Computed values

Within LDA, orthorhombic SrYMg<sub>4</sub>Co<sub>2</sub> (space group Amm2) (constrained to the SrYMg<sub>4</sub>Pt<sub>2</sub> lattice) is found to have a DOS near E<sub>F</sub> (about ±0.2 eV) of 0.896 states/eV per atom, a maximum site-projected spin moment of 0.001 μ_B and a degree of spin polarisation around E<sub>F</sub> of -7.78 %. tetragonal Mn<sub>4</sub>ZrFe<sub>5</sub> (space group P4/mmm) (P = 6 GPa) was studied in r²SCAN+rVV10, where its DOS near E<sub>F</sub> (about ±0.2 eV) equals 0.834 states/eV per atom, its degree of spin polarisation around E<sub>F</sub> equals 17.32 % and its maximum site-projected spin moment equals 3.057 μ_B. rhombohedral HfSTe (space group R-3m) was studied in rev-vdW-DF2, where its DOS near E<sub>F</sub> (about ±0.2 eV) equals 0.256 states/eV per atom. Within PBEsol, tetragonal Sc<sub>3</sub>Ni<sub>2</sub>Ag (space group P4/mmm) ((100) in-plane biaxial strain of +2.4%, no out-of-plane cell relaxation) is found to have a DOS near E<sub>F</sub> (about ±0.2 eV) of 0.764 states/eV per atom, a total energy per atom referenced to zero strain of 12.55 meV per atom and an average of the two in-plane principal stresses (tension taken as positive) of 5.040 GPa. Within r2SCAN, cubic MgPd<sub>2</sub>Ag (space group Fm-3m) is found to have a DOS near E<sub>F</sub> (about ±0.2 eV) of 0.186 states/eV per atom and an average electron speed at the Fermi level of 10.18 10⁵ m/s. Within PBEsol, δ-Pd<sub>2</sub>Al<sub>3</sub> (+3.38% shear deformation between [0001] and [11-20]) is found to have a DOS near E<sub>F</sub> (about ±0.2 eV) of 0.233 states/eV per atom, a total energy per atom referenced to zero strain of 3.697 meV per atom and a shear component of the stress tensor of 2.252 GPa. Within WC, monoclinic MgHf<sub>2</sub>N (space group C2/m) is found to have a DOS near E<sub>F</sub> (about ±0.2 eV) of 0.632 states/eV per atom and an average electron speed at the Fermi level of 3.464 10⁵ m/s. monoclinic Rh<sub>3</sub>ReAs<sub>4</sub> (space group Pm) ((001) in-plane biaxial strain of +1%) was studied in r²SCAN+SOC, where its DOS near E<sub>F</sub> (about ±0.2 eV) equals 0.500 states/eV per atom. Within MS-PBEl, tetragonal VNi<sub>2</sub>Al (space group P4/mmm) is found to have a DOS near E<sub>F</sub> (about ±0.2 eV) of 0.901 states/eV per atom and an average electron speed at the Fermi level of 3.219 10⁵ m/s. Within PBEsol, Fe<sub>2</sub>AlB<sub>2</sub> MAB phase is found to have a DOS near E<sub>F</sub> (about ±0.2 eV) of 0.507 states/eV per atom, a degree of spin polarisation around E<sub>F</sub> of -11.37 % and a maximum site-projected spin moment of 1.209 μ_B. Experimentally, it has an ordered moment of 1.19 μB (powder, for Fe, 2 K, saturation magnetization per Fe atom). cubic MnPd<sub>2</sub>In (space group Fm-3m) ((001) in-plane biaxial strain of +1%) was studied in HSE06, where its DOS near E<sub>F</sub> (about ±0.2 eV) equals 0.328 states/eV per atom, its degree of spin polarisation around E<sub>F</sub> equals -14.35 % and its maximum site-projected spin moment equals 4.478 μ_B. In experiments on unstrained MnPd2In (cubic, Fm-3m), the ordered moment is 4.3 μB (for Mn, 4.2 K). Within r2SCAN, B2 YbIn is found to have a DOS near E<sub>F</sub> (about ±0.2 eV) of 1.943 states/eV per atom.